First-principles data

Crystal; Symmetry; lab value; Theory; Remark; Result
RbTi2(PO4)3; R-3c; -; HSE; -; formation energy -2.70 eV atom⁻¹
rutile NiF2; -; -; r2SCAN+U; in its own antiferromagnetic order; net spin moment 0.00 μB/atom
AlO(OH); Pmn21; -; GGA-PBEsol; -; computed smallest direct gap 5.97 eV
epsilon-FeSi; -; shear modulus 116.5 GPa (ultrasonic interferometry with synchrotron X-rays), Young's modulus 310 GPa, C11 316.7 GPa (single crystal, 300 K), C12 105.8 GPa (single crystal, 6.5 K, ultrasonic pulse-echo); r2SCAN+D3; -; "polycrystalline shear modulus G 175 GPa; isotropic Young's modulus 428 GPa; effective isotropic Poisson ratio 0.219; second-order elastic constant C11 468 GPa; second-order elastic constant C12 147 GPa; second-order elastic constant C13 147 GPa"
Rh2Si; #62; -; PBE+D3; -; spin magnetic moment μS on the rhodium atom 0.00 μB
PdSe; #135; volume 19.50 Å³/atom (153 K, diffraction); GGA-PBEsol; -; volume per atom 19.6 Å³ per atom
alpha-Na2MoO4; -; -; revPBE; -; optical permittivity ε_opt 2.77
cubic GeTe; -; GeTe (R3m): electronic permittivity 36 (295 K); HSEsol; -; optical permittivity ε_opt 74.9
calcite-type GaBO3; -; a = 4.571, c = 14.192 Å (single crystal, 293 K, single-crystal X-ray diffraction); revPBE; -; "a-axis lattice constant 4.651 Å; unit cell dimension c 14.575 Å"
P-phase NaNbO3; -; formation enthalpy -1325 kJ/mol (rhombic, 298 K); r²SCAN; -; formation energy -2.74 eV atom⁻¹
CuHg(SeO3)2; #14; -; HSE06, corrected for spin-orbit coupling; -; formation energy -0.69 eV atom⁻¹
Hg3Se2Br2; C2/m; volume 28.79 Å³/atom (diffraction); OFR2; -; volume per atom 28.9 Å³ per atom